{"formula": "PbGe2C", "sg": "P3m1, no. 156", "case": "external pressure of 1 GPa", "xc": "rev-vdW-DF2", "lattice constant a [angstrom]": 3.237, "unit cell dimension c [angstrom]": 8.524, "ρ [g/cc]": 7.823, "mean NN distance [angstrom]": 2.240, "shortest bond length from C to its first coordination sphere [angstrom]": 1.956, "longest C–neighbour distance in the first coordination sphere [angstrom]": 1.956}
{"formula": "V6SbN2", "sg": "P312, no. 149", "xc": "PET-OMAD-S (machine-learned potential)", "softest optical mode frequency at q = 0 (negative if unstable) [cm-1]": -116.2}
{"formula": "scandium aluminate", "sg": "R32, no. 155", "case": "under uniaxial strain of +1% in the [0001] direction", "xc": "vdW-DF", "remark": "doubtful", "harmonic mean of the directional hole effective masses [mₑ]": 1.808}
{"formula": "YPb2NbO6", "sg": "P4/mmm", "xc": "SevenNet-l3i5 (machine-learned potential)", "softest optical mode frequency at q = 0 (negative if unstable) [cm-1]": -309.3}
{"formula": "FeSrCO2", "sg": "P4/mmm, no. 123", "case": "under uniaxial strain of -4.5% in the [001] direction", "xc": "PW91+U", "mean atomic volume [Å3/atom]": 12}
{"formula": "TiPbO2Te", "sg": "I4mm, no. 107", "case": "external pressure of 5 GPa", "xc": "PBE+SOC", "mean density of states in a window of roughly ±0.2 eV centred on E_F [states/eV per atom]": 0.294}
{"formula": "Bi2Zn3", "sg": "Pn-3m, no. 224", "case": "external pressure of 6 GPa", "xc": "DFT-PBE", "computed band gap [eV]": 0.0}
{"formula": "CoRh", "sg": "P-3m1, no. 164", "xc": "PW91", "computed band gap [eV]": 0.0}
{"formula": "Na6S5O", "sg": "P3, no. 143", "case": "under uniaxial strain of +2% in the [1-100] direction", "xc": "DFT-PBEsol", "mean strain normal to the load axis [%]": -0.539}
{"formula": "Zr2HfSr3O9", "sg": "P4/mmm, no. 123", "xc": "PET-OMat-S (machine-learned potential)", "mean atomic volume [Å3/atom]": 14}
{"formula": "Hf4CN3", "sg": "Pmmm, no. 47", "case": "external pressure of 3 GPa", "xc": "DFT (r2SCAN)", "mean atomic volume [Å3/atom]": 12}
{"formula": "ordered HgS0.5Se0.5", "sg": "R3m, no. 160", "case": "at the lattice parameters of Pb2SSe", "xc": "DFT (LDA)", "mean NN distance [angstrom]": 2.496, "⟨d_NN⟩ (Hg site, 6-fold coordination) [angstrom]": 3.131}
{"formula": "GaCoCr2", "sg": "Fm-3m, no. 225", "case": "external pressure of 4.5 GPa", "xc": "RPBE", "mean atomic volume [Å3/atom]": 13}
{"formula": "half-Heusler BiCuMg", "sg": "F-43m, no. 216", "case": "+2.25% isotropic strain within the (110) plane", "xc": "DFT-PBEsol", "softest optical mode frequency at q = 0 (negative if unstable) [cm-1]": 127.6}
{"formula": "titanium disulfide", "sg": "P42/nmc, no. 137", "case": "external pressure of 8 GPa", "xc": "GFN1-xTB (tight binding)", "remark": "without LO-TO splitting", "highest Γ-point phonon frequency [cm-1]": 384}
{"formula": "ordered Mg0.5Cd0.5Te", "sg": "R3m, no. 160", "xc": "DFT (LDA)", "harmonic mean of the directional hole effective masses [mₑ]": 0.247}
{"formula": "Al5NP4", "sg": "Imm2, no. 44", "xc": "GFN1-xTB (tight binding)", "mean atomic volume [Å3/atom]": 20}
{"formula": "WAl2", "sg": "Fm-3m", "xc": "DFT-PBE", "remark": "doubtful", "mean density of states in a window of roughly ±0.2 eV centred on E_F [states/eV per atom]": 1.150}
{"formula": "phosphorus trichloride", "sg": "P63, no. 173", "xc": "HSE06@PBE", "computed band gap [eV]": 5.2}
{"formula": "ZnMg2O3", "sg": "I4/mmm, no. 139", "case": "+1.6% isotropic strain within the (001) plane", "xc": "DFT-PBEsol", "lattice constant a [angstrom]": 3.044, "unit cell dimension c [angstrom]": 12.52, "ρ [g/cc]": 4.636, "mean NN distance [angstrom]": 2.082, "shortest bond length from Mg to its first coordination sphere [angstrom]": 2.070, "longest Mg–neighbour distance in the first coordination sphere [angstrom]": 2.153}
{"formula": "layered LiCoO2", "sg": "R-3m", "xc": "DFT-PBEsol", "stiffness matrix element C33 [GPa]": 225.7, "stiffness matrix element C44 [GPa]": 62.99, "ν (Hill average)": 0.259, "longitudinal wave velocity of the polycrystalline aggregate [km/s]": 7.417, "v_t (polycrystal) [km/s]": 4.230, "θ_D^el [K]": 703.0, "experiment": "Poisson's ratio 0.24 (pulse-echo ultrasound), longitudinal speed of sound 6.96 km/s (roughly, at 95% of full density, by pulse-echo ultrasound, on a textured polycrystal), transverse speed of sound 4.088 km/s (polycrystal, 95% dense, ultrasonic pulse-echo)"}
{"formula": "GeSb2Se4", "case": "2D slab", "xc": "DFT-PBEsol", "remark": "doubtful", "electron affinity χ [eV]": 5.5}
{"formula": "ReW3S6Se2", "sg": "P3m1, no. 156", "xc": "PBE+D3(BJ)", "mean atomic volume [Å3/atom]": 18}
{"formula": "potassium thioantimonite", "sg": "R3c, no. 161", "xc": "DFT-PBE", "computed band gap [eV]": 2.7}